Task: estimate the rev-vdW-DF2 result for hexagonal Xe (space group P63/mmc, No. 194) (pressurized to 2 GPa).
Answer: calculated energy band gap 6.21 eV
Measurements on Xe (Fm-3m) at ambient pressure find a band gap of 9.28 eV (experimental value quoted from Haensel et al.).

Task: estimate the r2SCAN meta-GGA result for hexagonal AgAl2HgO4 (space group P-6m2, No. 187).
Answer: D(E) averaged from about 0.2 eV below to about 0.2 eV above EF 0.381 states/eV per atom

Task: estimate the GGA-PBEsol result for orthorhombic ordered In0.8Al0.2P0.8Sb0.2 (space group Imm2, No. 44) (pressurized to 4 GPa).
Answer: atomic volume 24.5 Å^3/atom

Q: What does HSE12 give for LaOs2Zn2C (space group P4/mmm) (remark: without LO-TO splitting)?
A: The highest phonon wavenumber at q = 0 (without LO–TO splitting) is 527 cm⁻¹.

Q: What does r2SCAN meta-GGA give for tetragonal Mn5P3 (space group I4/mcm, No. 140)?
A: The transverse acoustic velocity vT in polycrystalline form is 3.576 km s⁻¹ and the Debye temperature (elastic) is 512.2 K.

Task: estimate the DFT-LDA result for hexagonal CdGaHf4N2 (space group P-6m2, No. 187).
Answer: D(E) averaged from about 0.2 eV below to about 0.2 eV above EF 0.327 states/eV per atom

Task: estimate the r2SCAN meta-GGA result for orthorhombic Ag3CuLaSi2 (space group Amm2, No. 38) (biaxial ε∥ = -3%, (001) plane).
Answer: a 4.075 angstrom, lattice parameter b 4.186 angstrom, lattice parameter c 14.60 angstrom, theoretical density 7.763 g/cc, average distance from each atom to its closest neighbor 2.577 angstrom and shortest Ag–neighbor distance in the first coordination shell 2.518 angstrom

Q: What does HSE06 hybrid DFT give for Cd4BeS5 (space group R3m)?
A: The calculated energy band gap is 2.36 eV.

Q: What does GGA-PBEsol give for rhombohedral CHf2In2 (space group R-3m, No. 166) (biaxial ε∥ = +3%, (0001) plane)?
A: The D(E) averaged from about 0.2 eV below to about 0.2 eV above EF is 0.379 states/eV per atom, the E(ε) − E(0) is 25.70 meV/atom and the ⟨σ∥⟩ (tension positive) is 6.865 GPa.

Task: estimate the r2SCAN meta-GGA result for rhombohedral InSSc2 (space group R-3m, No. 166) (-3% uniaxial deformation along [1-100]).
Answer: atomic volume 20.6 Å^3/atom

Q: What does PET-OMat-S (machine-learned potential) give for monoclinic C3Mo4Ta2 (space group C2/m, No. 12) (C2/m-type order, 39% pairs of dissimilar atoms)?
A: The atomic volume is 13.1 Å^3/atom.

Task: estimate the GGA-PBEsol result for tetragonal ordered Pb3HgTe0.5S0.5Se3 (space group I4mm, No. 107).
Answer: heat of formation -0.37 eV per atom

Task: estimate the HSE06 hybrid DFT result for orthorhombic MgPbSe4Sn2 (space group Cmmm, No. 65).
Answer: heat of formation -0.67 eV per atom

Task: estimate the vdW-DF2 result for orthorhombic La2LiMgRu2Si4 (space group C222, No. 21).
Answer: atomic volume 19.8 Å^3/atom

Q: What does optPBE-vdW give for tetragonal AlWZr2 (space group P4/mmm, No. 123)?
A: The elastic tensor component C13 is 95.13 GPa, the elastic tensor component C33 is 166.4 GPa, the elastic tensor component C44 is 59.95 GPa, the Poisson's ratio (Hill) is 0.313, the polycrystalline longitudinal sound velocity is 4.865 km s⁻¹ and the transverse acoustic velocity vT in polycrystalline form is 2.539 km s⁻¹.

Task: estimate the PET-OMat-S (machine-learned potential) result for rhombohedral CaCoF6 (space group R-3m, No. 166).
Answer: atomic volume 11.9 Å^3/atom

Q: What does GGA-PBEsol give for orthorhombic Cu4Sc3Si4 (space group Immm, No. 71)?
A: The heat of formation is -0.68 eV per atom.

Q: What does r2SCAN meta-GGA give for rutile GeO2 (space group P42/mnm, No. 136) (+1% uniaxial deformation along [100])?
A: The calculated min. direct gap is 2.397 eV.
In the lab, unstrained GeO2 (rutile, P42/mnm) shows a band gap of 4.68 eV (10 K, optical absorption).

Task: estimate the MACE-MPA-0 (machine-learned potential) result for tetragonal Fe2InSi (space group P4/mmm, No. 123).
Answer: lowest optical-branch frequency at the BZ center (negative for an imaginary mode) 85.95 cm⁻¹

Q: What does r2SCAN+D3(BJ) give for C6H22Br4N2Sn (space group P-1) (remark: doubtful)?
A: The directional harmonic mean hole mass ⟨1/mh*⟩⁻¹ is 2.921 mₑ.

Task: estimate the GGA-PBEsol result for tetragonal Ba3In2Se6 (space group I4/mmm, No. 139).
Answer: heat of formation -1.31 eV per atom

Task: estimate the WC result for In5Te6 (space group C2/m) (-4.5% biaxial strain in the (010) plane).
Answer: D(E) averaged from about 0.4 eV below to about 0.4 eV above EF 0.300 states/eV per atom

Task: estimate the TASK result for C2H4N2Te2 (space group P21/c).
Answer: calculated min. direct gap 1.643 eV

Q: What does PET-MAD-S 1.6 (machine-learned potential) give for hexagonal AgCu5 (space group P-62m, No. 189)?
A: The lowest optical-branch frequency at the BZ center (negative for an imaginary mode) is 106.7 cm⁻¹.

Task: estimate the DFT-LDA result for orthorhombic InLaOSe2 (space group Aem2, No. 39).
Answer: calculated min. direct gap 0.801 eV

Q: What does GGA-PBEsol give for Ta3NbO6 (space group P-1) (-2.4% uniaxial strain along [100]) (remark: doubtful)?
A: The conduction-band effective mass is 1.51 mₑ.

Task: estimate the DSH result for rhombohedral GaMg2O6V (space group R3, No. 146).
Answer: calculated min. direct gap 4.540 eV

Task: estimate the MACE-MPA-0 (machine-learned potential) result for rhombohedral ordered Sr2NBr0.5I0.5 (space group R-3m, No. 166).
Answer: heat of formation -1.28 eV per atom

Q: What does r2SCAN meta-GGA give for monoclinic ordered Sn2.5Si0.5C2 (space group Cm, No. 8)?
A: The atomic volume is 17.4 Å^3/atom.

Q: What does HISS give for trigonal Fe3Pt2Rh (space group P3m1, No. 156)?
A: The D(E) averaged from about 0.2 eV below to about 0.2 eV above EF is 0.302 states/eV per atom, the spin polarization around the Fermi energy is -20.28 % and the largest local magnetic moment (spin contribution) is 3.421 Bohr magnetons.

Q: What does MACE-MPA-0 (machine-learned potential) give for monoclinic ordered Zr0.5Ti0.5S1.75Se0.25 (space group Cm, No. 8)?
A: The heat of formation is -1.35 eV per atom.

Q: What does HSE06 hybrid DFT give for metacinnabar (HgS)?
A: The calculated min. direct gap is 0.376 eV.
Experimentally, HgS (F-43m) has an optical gap of 0.54 eV (film, absorption edge from transmission and reflection).